How well do first-principles methods describe HgAl2S4 (I-4)?

### Volume
| source | value | notes |
|---|---|---|
| r2SCAN+rVV10 | 22.31 Å³/atom | calculated |
| DFT (r2SCAN) | 22.76 Å³/atom | calculated |
| PET-MAD-S 1.6 (machine-learned potential) | 22.78 Å³/atom | calculated |
| PET-OMat-S (machine-learned potential) | 23.37 Å³/atom | calculated |
| DFT (LDA) | 21.33 Å³/atom | calculated |
| DFT-PBEsol | 22.13 Å³/atom | calculated |
| DFT-PBE | 23.45 Å³/atom | calculated |
| HSE06+D3 | 21.58 Å³/atom | calculated |
| AFQMC on the volume (with the RPA's size correction and r2SCAN's curve) | 22.16 Å³/atom | calculated |
| hybrid DFT (HSE06) | 22.83 Å³/atom | calculated |
| HSEsol | 22.05 Å³/atom | calculated |
| PET-OMAD-S (machine-learned potential) | 22.1 Å³/atom | calculated |
| r2SCAN+D4 | 22.39 Å³/atom | calculated |
| MACE-MPA-0 (machine-learned potential) | 23.42 Å³/atom | calculated |
| expt. | 22.07 Å³/atom | diffraction |